Crystal  Symmetry  experiment  Theory  Result
ordered Na$_{0.5}$Li$_{2.5}$As  P4/mmm  -  DFT-HSE06  calculated minimum direct band gap 1.71 eV
F$_4$KLu  Cmcm  -  DFT-HSE06  calculated minimum direct band gap 8.30 eV
Hf$_2$N$_3$Na  I4/mmm  -  DFT-HSE06  calculated minimum direct band gap 2.78 eV; density ρ 7.83 g/cm3
Cu$_2$I$_4$Zn  I$\bar{4}$2m  Cu2I4Zn (I-42m): band gap = 3.1 eV (film, optical absorption)  DFT-HSE06  calculated minimum direct band gap 3.11 eV
F$_6$In$_2$Si  Fm$\bar{3}$m  -  DFT-HSE06  calculated minimum direct band gap 4.58 eV
Mn$_2$S$_3$SeSn  Amm2  -  DFT-HSE06  calculated minimum direct band gap 1.42 eV
Au$_3$BSe$_3$  R3c  -  r²SCAN+rVV10  calculated minimum direct band gap 1.16 eV
Cu$_2$MoTe$_4$  I$\bar{4}$2m  -  DFT-HSE06  calculated minimum direct band gap 0.99 eV